formula, symmetry, system, lab value, theory, calculated Eg (direct) [eV]
27R-SiC, -, +3% uniaxial deformation along [1-100], "unstrained SiC (3C, F-43m): smallest direct gap 6.0 eV (298 K)", GW (G0W0@r2SCAN), 4.050
ordered In0.5Al0.5P, "R3m, #160", -, "In0.5Al0.5P (zincblende random alloy, F-43m): smallest direct gap 2.6 eV (film, low-temperature optical absorption)", HSE06 hybrid DFT, 2.270
ZnP2Te, "R3m, #160", -, -, HSE06+D3(BJ), 0.699
InGaAlN3, "Cm, #8", -, -, DD-RSH-CAM, 2.730
ordered Sn0.2Ge0.4Si0.4, "R3m, #160", -, -, r2SCAN meta-GGA, 0.156
ordered Sn0.125Si0.875, "Cm, #8", -, -, HSE06 hybrid DFT, 1.054
InGaSTe2, "Cc, #9", -, -, evGW@r2SCAN, 2.599
HfIrBi, "F-43m, #216", cell parameters taken from HfCoBi, -, evGW0@r2SCAN, 1.038
SnGe2STe2, P3m1, at 1 GPa, -, HSE06 hybrid DFT, 0.805
TaRuAs, "F-43m, #216", -, -, HSE06 hybrid DFT, 1.746
Cs5AuO2S, "P4/mmm, #123", -, -, DFT-LDA, 1.165
LiVF6, "C2/m, #12", -, -, v2-sregTM, 3.216
SrScCuTe3, "Cmcm, #63", -, -, r2SCAN-L, 0.716
FrCsAt2, P4/mmm, "+1.6% biaxial strain in the (001) plane, other dimensions held", -, HLE17, 3.886
Cu2CdSiSSe3, "Cm, #8", +0.8% uniaxial deformation along [100], -, DFT (PBEsol), 0.495
Mg3Al2O6, "R3m, #160", -, -, DFT (PBEsol), 3.633